La2ZnGa3 in Fmmm by r²SCAN -> largest atomic moment 0.06 μB, magnetisation 0.03 T, size of the spin polarisation at Fermi level 3 %
Ca₃MgMnO₆ in R-3c by r²SCAN+U -> largest atomic moment 2.58 μB, magnetisation 0.00 T, lead of parallel spins over the best other order -6 meV per magnetic atom
Th2Zn17-type Sm₂Fe₁₇N₃ by r²SCAN (remark: 4f moments left out) -> largest atomic moment 3.02 μB, magnetisation 1.87 T, size of the spin polarisation at Fermi level 8 %, lead of parallel spins over the best other order 132 meV per magnetic atom; vs measured: saturation magnetisation 1.56 T (298 K)
WMn₂B₄ in Immm by r²SCAN -> largest atomic moment 2.17 μB, magnetisation 0.82 T, size of the spin polarisation at Fermi level 29 %, lead of parallel spins over the best other order 19 meV per magnetic atom
MnFe₄Si₃ in Amm2 by r²SCAN (remark: the magnetic order is undecided) -> largest atomic moment 3.17 μB, magnetisation 1.32 T, size of the spin polarisation at Fermi level 54 %, lead of parallel spins over the best other order 1 meV per magnetic atom; vs measured: MnFe4Si3 (alloy, P63/mcm): saturation moment per atom 0.9523 μB (20 K, vibrating-sample magnetometry)
Lu₂MnTiO₆ in P2₁/c by HSE06 -> largest atomic moment 4.16 μB, magnetisation 0.00 T, lead of parallel spins over the best other order -3 meV per magnetic atom
Mn2TiGa in P4/mmm by r²SCAN -> largest atomic moment 2.63 μB, magnetisation 0.76 T, size of the spin polarisation at Fermi level 23 %
ScMn₂Al₅ in I4/mmm by r²SCAN -> largest atomic moment 3.10 μB, magnetisation 0.00 T, size of the spin polarisation at Fermi level 0.00 %, lead of parallel spins over the best other order -13 meV per magnetic atom
Ba8Y4CuMo3O24 in I4/mmm by r²SCAN+U+rVV10 -> largest atomic moment 0.71 μB, magnetisation 0.00 T, lead of parallel spins over the best other order -8 meV per magnetic atom
Ba₃AlO₅ in I4/mcm by r²SCAN -> largest atomic moment 0.43 μB, magnetisation 0.08 T, size of the spin polarisation at Fermi level 100 %, lead of parallel spins over the best other order 16 meV per magnetic atom
BaV₄O₉ in P2/c by r²SCAN+U -> largest atomic moment 0.78 μB, magnetisation 0.00 T, lead of parallel spins over the best other order -2.5 meV per magnetic atom
α-MnMoO₄ by r²SCAN+U -> largest atomic moment 4.16 μB, magnetisation 0.00 T, lead of parallel spins over the best other order -4 meV per magnetic atom
BiCo₂O₆ in P-31m by r²SCAN (remark: the magnetic order is undecided) -> largest atomic moment 0.43 μB, magnetisation 0.17 T, size of the spin polarisation at Fermi level 72 %, lead of parallel spins over the best other order 4 meV per magnetic atom
Ba₂RhGe in R3m by r²SCAN (remark: the magnetic order is undecided) -> largest atomic moment 0.23 μB, magnetisation 0.05 T, size of the spin polarisation at Fermi level 13 %, lead of parallel spins over the best other order 2 meV per magnetic atom
juangodoyite Na₂Cu(CO₃)₂ by r²SCAN+rVV10 (remark: the magnetic order is undecided) -> largest atomic moment 0.66 μB, magnetisation 0.09 T, lead of parallel spins over the best other order 0.0 meV per magnetic atom
Hf₂MoIr in Fm-3m by r²SCAN (remark: the magnetic order is undecided) -> largest atomic moment 0.14 μB, magnetisation 0.03 T, size of the spin polarisation at Fermi level 30 %, lead of parallel spins over the best other order 2 meV per magnetic atom